Computed values

When the neutral point defect Vac_Pt (site 3 of 3) in BaPt3 (C2/m, monoclinic) (Pt-rich case, periodic cell with 36 atoms) is calculated with hybrid DFT (HSE06) (remark: doubtful: it includes the strain energy of another functional's geometry), the defect formation energy is 1.8 eV.

When the neutral point defect N_i in HfTiN2 (P63/mmc, hexagonal) (relative to the pure elements, supercell of 32 atoms) is calculated with DFT (r2SCAN), the defect formation energy is 3.7 eV.

When Cu4Pd2AuSn (Amm2) is calculated with hybrid DFT (HSE06), the computed energy gap is 0.0 eV.

When a neutral Hf vacancy in Hf3S5Te (P31m) (54-atom cell, from the pure elements) is calculated with DFT (PBEsol) (remark: doubtful: it includes the strain energy of another functional's geometry), the defect formation energy is 6.9 eV.

We ran r2SCAN+rVV10 on Ca5RhPd4(101) surface (P4/mmm, tetragonal) (10.3 Å thin film) and found that its density of states within about 0.2 eV of the Fermi energy is 0.408 states/eV per atom.

We ran hybrid DFT (HSE06) on MgZn5SSe5 (Cm) and found that its computed maximum gap around the Fermi energy is 2.562 eV and its computed gap between the highest occupied and lowest unoccupied levels is 2.562 eV.

When the neutral point defect Ga_Zn (site 3 of 3) in Sr2Zn4Ga3Ge (C222, orthorhombic) (relative to the pure elements, supercell of 30 atoms) is calculated with r2SCAN+D3(BJ), the defect formation energy is -0.2 eV.

As measured, undoped K7TaAs4 (Pmn21) has a band gap of 1.8 eV. We ran DFT (r2SCAN) on the neutral point defect Vac_As (8-fold site) in K7TaAs4 (Pmn21, orthorhombic) (24 atoms per supercell) and found that its computed maximum gap around the Fermi energy is 0.558 eV and its computed gap between the highest occupied and lowest unoccupied levels is 0.558 eV.